First-principles data

Crystal & Symmetry & Case & Functional & Remark & Result & measured \\
\hline
TiMoC & #156 & (11$\bar{2}$0) slab, 6.0 Å film & RPBE & - & WF 2.89 eV & - \\
ScTaPb4 & F222 & - & LDA & doubtful: it includes the strain energy of another functional's geometry & formation enthalpy 0.12 eV/atom & - \\
ordered RuP$_{0.5}$Sb$_{0.5}$ & #31 & (010) slab, 19.4 Å film & PW91 & - & WF 4.41 eV & - \\
dhcp Co & #194 & - & AM05 & - & density of states within about 0.2 eV of the Fermi energy 0.913 states/eV per atom; average band velocity magnitude at E$_F$ 3.232 10⁵ m/s; spin polarisation near the Fermi level -61.99 %; max. atomic spin moment m$_s$ 1.578 Bohr magnetons & Co (phase not stated): ordered moment = 1.71 μB (for Co, spin moment, 3d plus 4s, neutron diffraction) \\
MgZn$_3$S$_2$Se$_2$ & #156 & (11$\bar{2}$0) slab, 4.0 Å film & PBEsol+D3(BJ) & doubtful: it includes the strain energy of another functional's geometry & γ$_{surf}$ 0.62 J/m2 & - \\
NaYS$_2$ & #166 & (11$\bar{2}$0) slab, 7.9 Å film & HSE06@PBE & - & calculated lowest direct bandgap 3.601 eV & - \\
rock-salt RbCl & Fm-3m & (001) surface, 9.8 Å film & PBEsol & - & conduction band minimum below the vacuum level 1.25 eV & RbCl (Fm-3m): electron affinity = 0.5 eV (film, photoelectric yield with synchrotron radiation) \\
TiWAlC & #164 & neutral point defect C$_{\mathrm{i}}$, 32-atom cell, from the pure elements & PBE & doubtful: it includes the strain energy of another functional's geometry & E$_{form}$ 1.41 eV & - \\